Simulation summary

Formula, Symmetry, Case, Functional, Result, experiment
Cd1 Pb3 S5 Sn1, R3m, uniaxially strained by -0.5% along [0001], r2SCAN, calculated band gap Eg 0.59 eV, -
Mg1 N4 Sr1 Ti2, P4mm, -, PBEsol, min. optical phonon freq. at Γ (imag. as negative) -193.9 cm^-1, -
Al1 Ga1 S1 Se2, Cc, -, PBEsol, bulk elastic modulus 27 GPa, -
Pd1 Ti3, Cmcm, -, PET-OMAD-S (machine-learned potential), V/N 15.8 Å³/atom, -
Ag1 In1 Se2, P2/m, -, r2SCAN, V/N 24.8 Å³/atom, Ag1 In1 Se2 (I-42d): volume 27.27 Å³/atom (diffraction)
Ba1 Si2 Sn1 Zn1, I4̄m2, -, LDA, calculated band gap Eg 0.00 eV, -
As1 Cd1 Ga1 S1, R3m, "+2% (0001) biaxial strain, out-of-plane dimension fixed", HSE12, calculated band gap Eg 1.46 eV, -
Mg2 P2 Zn1, P3m1, -, PBEsol, calculated smallest direct gap 1.318 eV, -